Calculated properties

| compound | symmetry | case | functional | volume [Å³ per atom] | observed |
|---|---|---|---|---|---|
| wurtzite BP | - | +1.5% biaxial strain parallel to (11-20) | LDA | 11.7 | unstrained BP (F-43m): volume 11.77 Å³/atom (diffraction) |
| Cu3Ni | Fm-3m | - | r²SCAN | 11.2 | - |
| Zr4Ti2O3 | C2/m | - | r²SCAN | 14.8 | - |
| fluorite-type CoSi2 | - | - | AM05 | 12.4 | volume 12.87 Å³/atom (diffraction) |
| K2LiScI3Br3 | Cm, #8 | - | BEEF-vdW | 35.1 | - |
| 3R-MoS2 | R3m | - | rev-vdW-DF2 | 17.8 | volume 17.73 Å³/atom (diffraction) |
| Te2O2SeS | Pm, #6 | - | MACE-MPA-0+D3(BJ) (machine-learned potential) | 20.5 | - |
| MgHfBi | P4/nmm, #129 | - | PBEsol | 23.4 | - |